First-principles data

Formula	Symmetry	System	Method	Remark	Result	expt.
TiAu2Ag6	C2/m	-	MACE-MPA-0 (machine-learned potential)	without LO-TO splitting	highest zone-center phonon 171 cm-1	-
Sr₂ZrPbO₆	R3, no. 146	-	HLE17	-	computed smallest direct gap 2.666 eV	-
wurtzite-stannite copper cadmium germanium sulfide	Pmn2₁, no. 31	-	DFT (r2SCAN)	-	hole mass (harmonic mean over directions) 0.480 m_e	-
La₂Ni₄CuSi₃	P4̄m2, no. 115	-	DFT (r2SCAN)	-	formation energy -0.6 eV/atom	-
Pb3O4	Pbam	-	PET-MAD-S 1.6 (machine-learned potential)	-	volume 17 Å³/atom	Pb3O4 (P42/mbc): volume = 18.20 Å³/atom (293 K, diffraction)
In₇GaAs₅Sb₃	R3m, no. 160	-	r2SCAN+rVV10+SOC	doubtful: it includes the strain energy of another functional's geometry	formation energy -0.3 eV/atom	-
Cs3NbO4	Imm2	+1.5% biaxial strain in the (001) plane	DFT (r2SCAN)	-	computed smallest direct gap 3.992 eV	-
La₄PdPt₃Si₄	Cc, no. 9	-	PET-OMat-S (machine-learned potential)	-	shear modulus (Hill average) 26.17 GPa; Young's modulus (Hill average) 72.21 GPa; highest zone-centre vibration of the computed cell 324.9 cm⁻¹; energy relative to the C2 order 0.068 meV/atom; Poisson's ratio (Hill average) 0.379; longitudinal speed of sound in a polycrystal 4.007 km/s	-
IrNiAg₃Pt₂	Cm, no. 8	-	SevenNet-l3i5 (machine-learned potential)	-	bulk modulus 146 GPa	-
ZrCo5	P6/mmm	-	EAM (force field)	-	volume 13 Å³/atom	-
La2TaNbO8	C2	+0.8% biaxial strain in the (100) plane	PBE0	-	computed smallest direct gap 6.407 eV	-
SnC2N2S2	P-1	-	rev-vdW-DF2	-	hole mass (harmonic mean over directions) 0.736 m_e	-